Simulation summary

Q: What does PBE give for Vac_{V}⁰ in TaNbVN3 (tantalum niobium vanadium nitride) [Amm2] (30-atom cell, from the pure elements)?
A: The ΔEf is 3.9 eV.

Task: estimate the MACE-MPA-0 (machine-learned potential) result for the Au-Cu-Bi compound AuCuBi [P4/nmm] (remark: doubtful: it relaxed to a cell whose proportions differ from the given one's by over 8%).
Answer: volume 20 Å³/atom

Q: What does LDA give for Mn_{Hf} in C15 V2Hf (1 in 8)?
A: The near-Fermi-level density of states (DOS, window half-width ≈ 0.4 eV) is 1.766 states/eV per atom.

Task: estimate the vdW-DF result for the (110) surface plane of CsCl-type FeCo (11.9 Å film).
Answer: magnetic moment per atom 2.3 μ_B/atom

Q: What does PBEsol give for AlF3 [Cmcm]?
A: The length of lattice vector a is 6.982 Å, the b-axis length is 12.05 Å and the cell length c is 7.160 Å.
Measurements on it find a = 6.931, b = 12.002, c = 7.134 Å (diffraction, on the paper's own axes).

Q: What does r²SCAN give for V_{As}⁰ (next to 1 Al and 3 In) in In3GaAlAs5 (indium gallium aluminum arsenide) [Cm] (30-atom cell)?
A: The average outward breathing displacement of the defect's nearest neighbours is -0.299 Å and the greatest distance moved by any host atom is 0.436 Å.

Q: What does optB88-vdW give for the (001) surface plane of IrPd2NiGe2 (iridium palladium nickel germanide) [P-4m2] (12.7 Å film)?
A: The calculated band-gap energy is 0.0 eV.

Task: estimate the PBE result for the (001) surface of LuTaO4 [P2/c] (5.2 Å film).
Answer: surface formation energy 1.2 J/m²

Q: What does HSE06@PBE give for the (100) surface plane of Mg5CdO6 (magnesium cadmium oxide) [C2/m] (13.9 Å film)?
A: The calculated direct band gap is 2.547 eV.

Task: estimate the rev-vdW-DF2 result for a neutral Se vacancy in Mo2SeTe3 [P3m1] (24-atom cell).
Answer: total magnetic moment per cell 0.023 Bohr magnetons and maximum atom-resolved spin moment 0.006 Bohr magnetons

Q: What does PBE0@PBE give for HfGeTe4 [Cmc21]?
A: The calculated direct band gap is 1.589 eV.

Q: What does LDA give for MgCdZn2O4 (magnesium cadmium zinc oxide) [Amm2]?
A: The electron effective mass is 0.18 m0.

Task: estimate the PBEsol result for the (111) surface plane of face-centered cubic gold (9.5 Å film).
Answer: near-Fermi-level density of states (DOS, window half-width ≈ 0.2 eV) 0.306 states/eV per atom

Task: estimate the PBE result for TlInHfZrO6 [Cm].
Answer: calculated band-gap energy 2.7 eV

Q: What does r2SCAN+rVV10 give for TiSnSe4 (titanium tin selenide) [P-3m1]?
A: The formation energy from the elements is -0.8 eV atom⁻¹.

Q: What does PBE+D4 give for a sheet of Al3InGa2TeSe5 (remark: doubtful)?
A: The ionization potential (IP) is 5.8 eV.